First-principles data

According to vdW-DF-cx, YHCl in R$\bar{3}$m has a formation energy of -1.57 eV per atom. According to r²SCAN, phenakite-type LiO4VZn has a density of 3.43 g/cc, a signed distance to the hull of all other phases (positive above) of 7 meV per atom and an energy of cohesion of 5.04 eV per atom. In the lab, LiO4VZn (spinel, Fd-3m) shows a density of 4.34 g/cm³ (high-pressure spinel form, X-ray density). According to PBE, SrY$_{4}$In$_{5}$ in P4/mmm has a theoretical energy gap of 0.00 eV. At the r²SCAN level, Ba$_{2}$TeO$_{5}$ in Pnma (without spin polarization) shows a theoretical energy gap of 2.63 eV. At the r²SCAN ΔSCF with a full core hole level, Cl–Si(O)–CH2–Si–F dimers at +1.2% strain shows a shift in 2p binding energy of the Si atom on the right of 1.28 eV. According to r²SCAN, InSe: monolayer InSe with 2 O added and 1 Se removed, structure b00c99 has an energy relative to the starting structure of -1.60 eV. According to our DFT code (PBEsol), Si: the Si(001) surface with 2 Ge and 3 H added, structure a3470f has an energy relative to the starting structure of 0.84 eV. According to VASP (PBE+U), Li paired with O in AlN has a defect energy level relative to the valence band maximum of 1.341 eV, a common logarithm of the hole capture coefficient C$_{h}$ of -6.40 cm³/s, a DLTS peak position of 578 K and a radiative electron capture coefficient of 0.198 10⁻¹³ cm³/s. According to learned potential, on a structure that it relaxed and DFT didn't, YZrSb(101) surface in I4/mmm has a MLIP adsorption energy of N (MLIP-relaxed structure, no DFT relaxation) of -3.25 eV. According to PBE0, ZnSnF6 in R-3 has a theoretical energy gap of 7.11 eV. According to r²SCAN, SrLa$_{2}$S$_{2}$F$_{4}$ in I4/mmm has a magnetic moment per atom of 0.00 Bohr magnetons per atom. According to our DFT code (PBE), AlIn3P2As2 on AlGa3As2Sb2 at −0.5% strain, anion first (remark: positive if it keeps its carrier in the second material) has a conduction-band discontinuity ΔE$_{C}$ of 0.0539 eV. At the TASK level, InCl in P4/nmm shows a theoretical energy difference ΔE$_{g}$ between the smallest direct and fundamental band gaps in TASK of 0.09 eV. According to r²SCAN+rVV10, Zn$_{2}$GeSe$_{4}$ in I$\bar{4}$ has a formation energy of -0.60 eV per atom. According to HSE06, CsLuSe$_{2}$ in P6$_{3}$/mmc has a theoretical energy gap of 2.66 eV. At the HSE06 level, Cs3As2Cl9 in R3m shows a theoretical lowest direct bandgap of 4.09 eV. At the DFT code (r²SCAN) level, Cu2O, doped with 10^17.5 cm⁻³ Na, grown at 890 °C with anion share 1 shows an acceptor ionization energy of 0.145 eV and a log10 of the number of compensating elementary charges per cm³ of 16.17. According to HSE06, Rb$_{2}$Sn$_{2}$O$_{3}$ in Pmn2$_{1}$ has a theoretical lowest direct bandgap of 3.42 eV. According to r²SCAN, SrPtSi in P213 has a density of 7.49 g/cc, a signed distance to the hull of all other phases (positive above) of -153 meV per atom, an energy of cohesion of 5.14 eV per atom and a DOS at the Fermi level of 0.18 per eV per atom. At the PBE level, fcc La(100) surface shows a workfunction of 2.77 eV. As measured, La (P63/mmc) has a work function of 3.3 eV (thermal work function). At the PBEsol against the same mixture level, orthorhombic perovskite ScAlO$_{3}$ (compare: mixture) shows a PBEsol energy relative to the mixture of competing phases of 13 meV per atom. At the r²SCAN level, La2MoO6 in I-42m shows a formation energy of -3.10 eV per atom. At the r²SCAN, from the Fermi surface level, TiTeS in P3m1 shows an average unscreened plasma frequency of 1.73 eV. At the PET-OMat corrected by r²SCAN+rVV10, by classical dynamics level, Na$_{3}$Tb$_{5}$Cl$_{18}$ in P$\bar{6}$ (element: Na, temperature: 600, vacancies: 2) (remark: an upper limit) shows a log10 Na self-diffusivity (or upper limit) in MD simulations with a DFT-corrected force field at T = 600 K and 2% Na-site vacancy concentration of -4.88 cm²/s and a logarithm of the sodium ion conductivity (or its upper limit) at 600 K with 2% vacancies on the sodium sublattice of -0.12 log₁₀ of S/cm. According to r²SCAN+rVV10, ZrSiSb in P4/nmm has a magnetic moment per atom of 0.00 Bohr magnetons per atom. According to golden rule with model ε(q) on k·p from HSE with spin-orbit coupling, exact exchange interpolated by composition, +1.35%-strained AlIn$_{3}$As$_{4}$ has a log₁₀ of the direct e-e-h Auger–Meitner coefficient C$_{n}$ of -30.21 cm⁶/s and a log10 of the direct hole Auger coefficient C$_{p}$ of -28.42 cm⁶/s. According to r²SCAN, B2 RhGa in Pm-3m has an average volume per atom of 13.5 Å³ per atom. In the lab, it shows a volume of 13.55 Å³/atom (diffraction). At the r²SCAN+rVV10 level, PbCdBr$_{3}$ in P$\bar{3}$m1 shows an average volume per atom of 33.6 Å³ per atom. According to PBE, H2N–Si–O–Si(NH)–H dimers at +1.5% strain has a strain and crowding energy E$_{strain}$+crowding of 0.81 eV per dimer. According to r²SCAN, CsCl-type RhZn has a magnetic moment per atom of 0.00 Bohr magnetons per atom. At the r²SCAN level, RbAcMo$_{2}$O$_{8}$ in I$\bar{4}$ shows an E$_{ST}$ (electron) of 0.87 eV, a self-trapped electron level depth of 2.02 eV and a depth of the self-trapped electron level on Mo of 2.02 eV. According to HSE06, CuBe$_{2}$AlTe$_{4}$ in P$\bar{4}$2m has a theoretical energy gap of 1.99 eV.